Computed values

orthorhombic Cu3Au4Pt (space group Pmmm); HSE06 hybrid DFT; DOS near EF (about ±0.2 eV): 0.214 states/eV per atom
orthorhombic RuCrV6 (space group Cmmm), at 5 GPa; r2SCAN meta-GGA; DOS near EF (about ±0.2 eV): 1.054 states/eV per atom
orthorhombic ordered PbSe0.5Te0.5 (space group Pmn21), on the lattice of Sn2SeTe; HSE06 hybrid DFT; calculated bandgap: 0.4 eV [experimental value: unstrained PbSe0.5Te0.5 (alloy, Fm-3m): band gap 0.3 eV (300 K, optical gap)]
monoclinic In3S4 (space group C2/m); HSE06 hybrid DFT; DOS near EF (about ±0.2 eV): 0.137 states/eV per atom
hexagonal PbGeTeO6 (space group P-6c2), on the lattice of BaGeTeO6; GGA-PBEsol; calculated Eg (direct): 2.644 eV
RbPbBi (space group P63mc), +1% biaxial strain in the (11-20) plane; HSE06 hybrid DFT; calculated bandgap: 0.4 eV
monoclinic AlAsS2 (space group P2/c), at 1.5 GPa; r2SCAN meta-GGA; DOS near EF (about ±0.2 eV): 0.154 states/eV per atom
trigonal Cu2Ni3Co (space group P3m1), +2.4% uniaxial strain along [11-20]; GGA-PBEsol; net magnetization: 0.5 μB/atom
hexagonal SnCdCa (space group P63/mmc); HSE06 hybrid DFT; atomic volume: 27 Å³/atom
bismuth(III) oxychloride, sheet; SCAN; ionization potential (IP): 7.7 eV
Ga2S2Te (space group R-3m), -3% biaxial strain in the (0001) plane, other dimensions held; r2SCAN+D4; DOS near EF (about ±0.2 eV): 0.216 states/eV per atom
Sn3C4 (space group C2/m); AM05; DOS near EF (about ±0.4 eV): 0.084 states/eV per atom
tetragonal Ga2ZnY3 (space group I4/mmm), +3% biaxial strain in the (001) plane; r2SCAN meta-GGA; a-axis lattice constant: 5.186 angstrom; c lattice constant: 20.80 angstrom; ρ_calc: 5.600 g/cc; average distance from each atom to its closest neighbor: 3.105 angstrom; shortest Y–X distance (X in the first shell): 3.103 angstrom; distance from yttrium to the furthest atom in its first coordination sphere: 3.140 angstrom
triclinic PbCdAgCuSe2Te2 (space group P1); PET-MAD-S 1.6 (machine-learned potential); compression modulus: 44 GPa
triclinic C6H18N8O6Te2 (space group P-1); OFR2 (remark: doubtful); hole effective mass (harmonic mean over directions): 5.585 mₑ
monoclinic copper aluminum dioxide (space group C2); r2SCAN meta-GGA (remark: doubtful); hole effective mass (harmonic mean over directions): 4.754 mₑ [experimental value: CuAlO2 (delafossite 3R, R-3m): hole mass 0.6 m_e (single crystal, in the basal plane, 300 K, ARPES)]
tetragonal Zr2GeAs3 (space group P-4m2); r2SCAN meta-GGA; atomic volume: 19 Å³/atom
trigonal CoZnKH6 (space group P312); TASK; calculated Eg (direct): 2.636 eV
ScIrRuB2 (space group I-4m2); GGA-PBEsol; atomic volume: 12 Å³/atom
tetragonal carbon ditelluride (space group P42/mnm); TASK (remark: doubtful); average electron effective mass: 1.06 mₑ
cubic VRb3Te4 (space group I-43m), on the lattice of K3VTe4; vdW-DF3-opt2; calculated bandgap: 0.5 eV
triclinic C20H13Br2Sb (space group P-1); r2SCAN+D4 (remark: doubtful); average electron effective mass: 4.39 mₑ
tetragonal In4BP5 (space group I-4m2); LAK; ΔHf: -0.2 eV atom⁻¹
SrCaTeO5 (space group P1); PET-OMat-S (machine-learned potential); compression modulus: 86 GPa
tetragonal AuIr2Zr (space group P4/mmm), +2% uniaxial strain along [001], other dimensions held; revTPSS; DOS near EF (about ±0.2 eV): 0.793 states/eV per atom; Fermi velocity averaged over the Fermi surface: 3.226 10⁵ m/s
orthorhombic lithium aluminum diselenide (space group Aem2); GGA-PBEsol; polycrystalline P-wave velocity: 4.122 km s⁻¹; polycrystalline shear wave velocity: 2.143 km s⁻¹; θD from the mean sound velocity: 250.9 K
tetragonal GaInCdGeN4 (space group I-4); GGA-PBEsol; calculated Eg (direct): 0.593 eV
orthorhombic Ga3As2Sb (space group Immm); GGA-PBEsol; ΔHf: 0.0 eV atom⁻¹
cubic WNb6Si (space group Pm-3), on the lattice of V6WSi; r2SCAN meta-GGA; compression modulus: 460 GPa
fergusonite lanthanum orthoniobate, +2.25% shear strain between [100] and [010]; r2SCAN meta-GGA (remark: doubtful); average electron effective mass: 1.33 mₑ
TiSnSSe3 (space group Cm); r2SCAN+D3(BJ); ΔHf: -0.9 eV atom⁻¹
HfFe2Pd9 (space group P4/mmm), +2% biaxial strain in the (110) plane; PET-OMat-S (machine-learned potential); atomic volume: 16 Å³/atom